formula; space group; system; functional; speed of sound (longitudinal, polycrystalline) [km/s]; shear sound speed (polycrystalline) [km/s]; ΘD (elastic) [K]; experimental value
AuCu3-type LaPd3; -; -; PET-OMAD-S (machine-learned potential); 5.987; 3.254; 415.5; -
Sc3RhAu2; P-3m1; -; PBEsol; 4.252; 1.949; 249.2; -
rock-salt AgBr; Fm-3m; -; PET-OMAD-S (machine-learned potential); 3.044; 1.172; 139.4; longitudinal speed of sound = 3.06 km/s (low temperature, LA phonon velocity near zone centre), Debye temperature = 144 K
tetragonal PbTiO3; -; +1% (001) biaxial strain; PBEsol; 4.377; 2.485; 353.6; unstrained PbTiO3 (P4mm): Debye temperature = 337 K (polycrystal, calorimetric, specific heat)
rock-salt SrO; Fm-3m; at 6 GPa; PET-OMAD-S (machine-learned potential); 6.162; 3.420; 451.5; "SrO (Fm-3m) at ambient pressure: transverse speed of sound = 3.49 km/s (240 K, Hill average of single-crystal elastic constants); SrO (rock salt, Fm-3m) at ambient pressure: longitudinal speed of sound = 5.674 km/s (single crystal, 300 K, Hill average from single-crystal constants, ultrasonic pulse), Debye temperature = 437.8 K (298 K, from elastic constants, Hill average of single-crystal elastic constants, ultrasonic pulse)"
InAlN2; R3m; +1.5% (0001) biaxial strain; PBEsol; 6.797; 3.730; 523.9; -
Lu3InP; Pm-3m; -; PET-OMAD-S (machine-learned potential); 3.735; 2.078; 232.9; -
rocksalt SnAs; Fm-3m; -; PET-OMAD-S (machine-learned potential); 3.962; 2.062; 240.6; Debye temperature = 204 K (single crystal, calorimetric, T^3 term of low-temperature specific heat)
Nb4Fe4SbAs3; P-43m; -; PBEsol; 6.270; 3.411; 454.9; -
cubic BAs; F-43m; +2.25% biaxial strain in the (001) plane; PBEsol; 7.492; 4.904; 663.7; unstrained BAs (zincblende, F-43m): Debye temperature = 800 K
antifluorite Li2O; -; -; PET-OMAD-S (machine-learned potential); 9.098; 5.794; 948.1; -
LaBi3; Pm-3m; -; PET-OMAD-S (machine-learned potential); 2.483; 0.978; 105.6; -
VFe2In; Fm-3m; -; PET-OMAD-S (machine-learned potential); 5.921; 2.948; 421.6; -
BN; F-43m; uniaxial [001] strain of +2.4%; PBEsol; 15.83; 10.44; 1876; "unstrained BN (cubic, F-43m): longitudinal speed of sound = 16365 m/s (polycrystal, sintered single-phase compact); unstrained BN (zinc blende, F-43m): transverse speed of sound = 10780 m/s (average calculated from measured elastic moduli); unstrained BN (zincblende, F-43m): Debye temperature = 1700 K"
V3CdN; Pm-3m; -; PET-OMat-S (machine-learned potential); 5.897; 2.670; 381.1; -
LiMgPtSn; F-43m; -; PET-OMAD-S (machine-learned potential); 4.052; 2.122; 277.6; -